Computed values

Compound & Symmetry & System & Functional & Remark & Result & experiment \\
\hline
Pt10HgPbSi2 & Pmmm & - & GGA-PBEsol & - & density of states within about 0.4 eV of the Fermi level 0.434 states/eV per atom & - \\
orthorhombic Ti3Sn & - & - & GGA-PBE & - & density of states within about 0.2 eV of the Fermi level 0.994 states/eV per atom & - \\
InGaTe2 & I222 & at 1 GPa & r²SCAN & - & longest distance from Ga to its first shell of neighbours 3.598 Å; change in volume -3.697 % & - \\
cubic CaHfO3 & - & - & GGA-PBEsol & - & mean electron effective mass 0.47 electron masses & - \\
Ca2PI & R-3m & ε_[11-20] = +1.2%, uniaxial & PBE+D3(BJ) & - & hole mass (harmonic mean over directions) 0.677 m_e; energy relative to the unstrained cell 0.851 meV/atom; uniaxial stress, positive in tension 0.792 GPa & - \\
La4Zr3O12 & R-3 & +1.6% biaxial strain in the (10-10) plane, other dimensions held & GGA-PBE & - & mean distance to the nearest neighbour 2.172 Å; shortest distance from O to its first shell of neighbours 2.080 Å; longest distance from O to its first shell of neighbours 2.457 Å & - \\
GaBN2 & P3m1 & - & AM05 & - & theoretical smallest direct gap 3.396 eV & - \\
MoSbBr & P-6m2 & at 3 GPa & PBE+D3(BJ) & - & density of states within about 0.2 eV of the Fermi level 0.962 states/eV per atom & - \\
schreibersite (Fe3P) & - & ε_[001] = +0.5%, uniaxial & PET-OMat-S (machine-learned potential) & - & volume 11 Å³ per atom & - \\
Si & P63/mmc & - & GGA-PBEsol & - & density of states within about 0.2 eV of the Fermi level 0.392 states/eV per atom & - \\
HfZrTa2O8 & Pm & - & r²SCAN & - & shortest distance from Hf to its first shell of neighbours 2.052 Å; longest distance from Hf to its first shell of neighbours 2.218 Å & - \\
Cu2Ti3TeP6O24 & R3 & biaxially strained by -3% in the (0001) plane & r²SCAN & - & volume 12 Å³ per atom & - \\
Cs2MnTe2 & Ibam & - & GGA-PBEsol & doubtful & hole mass (harmonic mean over directions) 1.460 m_e & - \\
Cu2Pt & Immm & - & GGA-PBEsol & - & formation energy -0.1 eV per atom & - \\
NbTi3O8 & P2/m & - & r²SCAN & doubtful & density of states within about 0.4 eV of the Fermi level 0.314 states/eV per atom & - \\
Zn5S3SeTe & R3m & biaxially strained by -1.2% in the (0001) plane & MACE-MPA-0 (machine-learned potential) & - & energy relative to the unstrained cell 2.358 meV/atom; mean in-plane stress, positive in tension -1.411 GPa & - \\
PdNiSi2 & Pmm2 & - & SevenNet-0 (machine-learned potential) & doubtful: it relaxed to a cell whose proportions differ from the given one's by over 8% & volume 13 Å³ per atom & - \\
Mg2CdZnS4 & Pm & - & GGA-PBEsol & - & hole mass (harmonic mean over directions) 0.445 m_e & - \\
VN & P63/mmc & starting from the NiAs-type structure & PET-OMat-S (machine-learned potential) & - & formation energy -1.1 eV per atom & VN (Fm-3m): formation enthalpy = -52 kcal/mol (298 K) \\
Ni3Sb2PCl & C2 & ε_[001] = -1%, uniaxial & GGA-PBEsol & - & lattice constant a 10.92 Å; lattice constant b 7.765 Å; lattice constant c 7.611 Å; density 6.995 g/cm³; mean distance to the nearest neighbour 2.300 Å; shortest distance from Ni to its first shell of neighbours 2.139 Å & - \\
B1 LaBi & - & - & GGA-PBE & - & volume 37 Å³ per atom & - \\
TiVGa5 & Pmc21 & - & PET-OMAD-S (machine-learned potential) & without LO-TO splitting & highest zone-center phonon frequency 279 cm⁻¹ & - \\
LiO & P-62m & - & GGA-PBE & - & volume 8 Å³ per atom & LiO (P63/mmc): volume = 8.37 Å³/atom (diffraction) \\
CdZn5Te6 & P3m1 & - & DFT-LDA & - & theoretical band gap 1.0 eV & - \\
K2PtH4 & I4/mmm & - & r2SCAN+rVV10 & - & theoretical band gap 3.0 eV & - \\
InSc3AlN5 & Cm & - & vdW-DF & - & volume 12 Å³ per atom & - \\
Mn4NiZn5 & Cmmm & - & PET-OMat-S (machine-learned potential) & - & lowest optical phonon at the zone centre (negative if imaginary) -41.61 cm⁻¹ & - \\
K5CuSb2 & R-3m & - & PBEsol0 & - & theoretical band gap 2.1 eV & - \\
FeNbO4 & Cmmm & NSP calculation & WC & - & volume 10 Å³ per atom & FeNbO4 (P2/c): volume = 10.82 Å³/atom (diffraction) \\
Zr2NbN3 & P-3m1 & +2% biaxial strain in the (0001) plane, other dimensions held & GGA-PBEsol & doubtful & energy relative to the unstrained cell 17.22 meV/atom & - \\
In2GaAlSe6 & P-6m2 & - & GGA-PBEsol & - & volume 24 Å³ per atom & - \\
Ag2Ta4O11 & R-3c & at the lattice parameters of Na2Ta4O11 & r²SCAN & - & mean distance to the nearest neighbour 2.046 Å; mean distance from the Ag site to its 7 nearest neighbours 2.640 Å & - \\